According to DFT-LDA, GaIn5As3Sb3 (Pmm2, #25) (uniaxial [100] strain of +2.4%) (remark: doubtful: the gap is so narrow that the bands may be crossed or inverted) has a computed Eg (direct) of 0.021 eV.
According to DFT (PBEsol), Sr2ZnO3 (P-3m1) has a computed Eg (direct) of 2.524 eV.
According to r2SCAN+D3(BJ)-ATM, RbCuAg2Se2 (C2/m, #12) has a computed Eg (direct) of 2.063 eV.
At the HSE06+D3(BJ) level, C10H5FN2 (P-1) (at 1.5 GPa) (remark: doubtful: the cell isn't fully relaxed) shows a computed Eg (direct) of 3.095 eV.
At the r2SCAN meta-GGA level, Mg2SnSiN4 (I-42m, #121) (at 4.5 GPa) shows a computed Eg (direct) of 2.553 eV.
At the CAM-B3LYP level, ScSiS3 (R-3, #148) (with the lattice vectors of ScSiSe3) shows a computed Eg (direct) of 5.108 eV.
According to r2SCAN meta-GGA, Ga2CS (P-4m2) has a computed Eg (direct) of 2.026 eV.
Experimentally, AlGa2N3 (alloy, P63mc) has a band gap of 4.09 eV (film, photoluminescence peak). At the HSE06 hybrid DFT level, AlGa2N3 (P-3m1, #164) shows a computed Eg (direct) of 3.055 eV.
At the DFT (PBEsol) level, Pb2HfO4 (I4/mmm, #139) (at 12 GPa) shows a computed Eg (direct) of 1.760 eV.
According to HSE06 hybrid DFT, sodium orthotantalate (Na3TaO4) (I-42m, #121) has a computed Eg (direct) of 5.578 eV.
At the DFT (PBEsol) level, La2Mo4O15 (P2_1/c, #14) (biaxially strained by +1% in the (001) plane) shows a computed Eg (direct) of 3.270 eV.
As measured, Zn2In2S5 (R3m) has a band gap of 2.62 eV (IIIa, 300 K, direct, E perpendicular to c, reflection). At the r2SCAN+D4 level, Zn2In2S5 (R3m, #160) shows a computed Eg (direct) of 0.435 eV.
At the HSE06 hybrid DFT level, AgCuInGaSe4 (I-4, #82) (biaxially strained by +2% in the (100) plane) shows a computed Eg (direct) of 1.042 eV, a strain energy of 3.643 meV per atom and a mean biaxial stress (tension positive) of 1.190 GPa.
According to revTPSS, HfZrGe2O8 (P-42m, #111) has a computed Eg (direct) of 1.315 eV.
At the HSE06 hybrid DFT level, Pb4SSe2Te (P2/m, #10) (at 1.5 GPa) shows a computed Eg (direct) of 0.559 eV.
At the r2SCAN meta-GGA level, BaSrSnO4 (Cmcm, #63) shows a computed Eg (direct) of 3.449 eV.